DFT results

| formula | space group | system | method | remark | computed minimum vertical gap between the valence and conduction bands [eV] | lab value |
|---|---|---|---|---|---|---|
| Li(H<sub>2</sub>SeO<sub>3</sub>)(HSeO<sub>3</sub>) | Pc | - | PBE0 | - | 6.82 | optical gap = 4.9 eV (single crystal, 293 K, optical absorption edge) |
| orthorhombic Cs<sub>2</sub>SO<sub>4</sub> | - | - | DFT-PBEsol | - | 5.30 | - |
| Ba2SmInTe5 | Cmc21 | on the r2SCAN+rVV10 structure | an optimally tuned hybrid | 4f levels left out | 1.76 | - |
| CsCl-type CsBr | Pm-3m | - | HSEsol | - | 5.63 | band gap = 7.3 eV |
| spinel CdFe<sub>2</sub>O<sub>4</sub> | - | - | optB88-vdW | - | 0.49 | CdFe2O4 (alloy, Fd-3m): smallest direct gap = 2.1 eV (film, 130 nm, optical absorption) |
| gamma(H)-Bi<sub>2</sub>MoO<sub>6</sub> | - | - | PBE0 | - | 4.77 | - |
| A-type Pr<sub>2</sub>O<sub>3</sub> | P-3m1 | - | vdW-DF3-opt2 | 4f levels left out | 4.01 | - |
| rock-salt CaSe | Fm-3m | on the r2SCAN+rVV10 structure | G0W0@PBE | - | 4.74 | smallest direct gap = 4.9 eV (NaCl type, single crystal, 2 K, direct gap at X point) |
| Ruddlesden-Popper Sr<sub>2</sub>TiO<sub>4</sub> | I4/mmm | - | vdW-DF2 | - | 2.13 | - |
| ScAlO3 perovskite | Pnma | - | HSE06+D3 | - | 6.86 | - |
| orthorhombic ZnGeN<sub>2</sub> | Pna2<sub>1</sub> | geometry: r2SCAN | HSE06 with spin-orbit coupling | - | 3.25 | band gap = 3.3 eV (orthorhombic) |
| CdMoTeO<sub>6</sub> | P-42<sub>1</sub>m | - | DFT (r2SCAN) | - | 3.60 | band gap = 3.59 eV (tetragonal) |
| BaLa2In2Se7 | Pbam | on the r2SCAN+rVV10 structure | DD-RSH-CAM with spin-orbit coupling | - | 1.68 | - |
| Ba<sub>5</sub>In<sub>4</sub>Te<sub>4</sub>S<sub>7</sub> | Imm2 | - | vdW-DF-cx | - | 1.20 | band gap = 2.13 eV (optical absorption edge) |
| β-KBH<sub>4</sub> | - | - | hybrid DFT (HSE06) | - | 7.42 | - |
| Rb(H<sub>2</sub>SeO<sub>3</sub>)(HSeO<sub>3</sub>) | P2<sub>1</sub>2<sub>1</sub>2<sub>1</sub> | - | r²SCANh | - | 5.56 | optical gap = 4.84 eV (single crystal, 293 K, optical absorption edge) |